{"formula": "tetragonal yttrium orthoniobate", "sg": "I41/a", "xc": "PBEsol", "volume [Å³/atom]": 12.1, "measured": "YNbO4 (C2/c): volume 12.22 Å³/atom (diffraction)"}
{"formula": "hexagonal lanthanum sesquioxide", "case": "under uniaxial strain of +2% in the [1-100] direction", "xc": "PBEsol", "volume [Å³/atom]": 16.1, "measured": "unstrained La2O3 (Ia-3): volume 18.62 Å³/atom (diffraction)"}
{"formula": "potassium ozonide", "sg": "P21", "xc": "MACE-MPA-0 (machine-learned potential)", "remark": "doubtful: it relaxed to a cell whose proportions differ from the given one's by over 8%", "volume [Å³/atom]": 18.4, "measured": "KO3 (I4/mcm): volume 16.64 Å³/atom (253 K, diffraction)"}
{"formula": "Al1 Ge1 Re6", "sg": "Pm-3", "xc": "r2SCAN+rVV10", "volume [Å³/atom]": 14.5}
{"formula": "Sc4Al3GaO12", "sg": "P-1", "xc": "SevenNet-0 (machine-learned potential)", "volume [Å³/atom]": 9.8}
{"formula": "ordered TlGaS0.5Te1.5", "sg": "P3m1", "xc": "r2SCAN+D3(BJ)", "volume [Å³/atom]": 31.4}
{"formula": "Ge2 La1 Ni1 Ru1", "sg": "I-4m2", "xc": "PBEsol", "volume [Å³/atom]": 17.6}
{"formula": "ordered InGaS2.5Se0.5", "sg": "C2", "case": "under uniaxial strain of -4.5% in the [100] direction", "xc": "r2SCAN", "volume [Å³/atom]": 20.5}